Simulation summary

rhombohedral Sc$_2$BiNiO$_6$ in R3
functional: PBE
total magnetic moment per atom: 0.10 μ_B/atom

orthorhombic CdZnSSe in Pmm2, +1.6% (001) biaxial strain
functional: GLLB-SC
conduction-band effective mass: 0.13 m_e

orthorhombic PbZrO$_3$ in Amm2, -1% (001) biaxial strain
functional: PBE
calculated minimum direct energy gap: 2.944 eV

WO3 in P4/nmm, +0.75% uniaxial strain along [001]
functional: PBEsol
volume: 14.0 Å^3/atom
measured: unstrained WO3 (P4/nmm): volume 13.83 Å³/atom (diffraction)

Zn3SSeTe in P3m1, no. 156, (0001) plane strained biaxially by -1%
functional: PBEsol
strain energy: 1.998 meV/atom
direction-averaged in-plane stress σ$_{ip}$ (positive for tension): -1.266 GPa

trigonal AuBS$_2$ in P3m1
functional: r2SCAN
conduction-band effective mass: 0.30 m_e

spinel CdAl2O4 in Fd-3m, -0.8% uniaxial strain along [001]
functional: HSE06@PBE
calculated E$_g$: 4.41 eV

InAlZnO4 in R3m, +2% biaxial strain in the (0001) plane, other dimensions held
functional: PBE
calculated E$_g$: 1.61 eV

zinc blende ZnO, +3% (111) biaxial strain
functional: HSE06
calculated E$_g$: 2.06 eV
measured: unstrained ZnO (zinc blende, F-43m): band gap 3.27 eV

PbGe3 in R3m, on the lattice of SnGe3
functional: PBEsol
average DOS within approximately ±0.2 eV of the Fermi level: 0.126 states/eV per atom

tetragonal BaCaTi$_2$O$_6$ in P4mm
functional: r²SCAN+rVV10
calculated E$_g$: 2.36 eV

tetragonal Ca$_2$BiNbO$_6$ in P4/mmm
functional: PBEsol
calculated density: 5.414 g/cc
average nearest-neighbor distance ⟨d$_{NN}$⟩: 2.201 Å
a-axis length: 4.195 Å
lattice parameter c: 8.331 Å
average nearest-neighbor distance at the 12-coordinate Ca site: 2.960 Å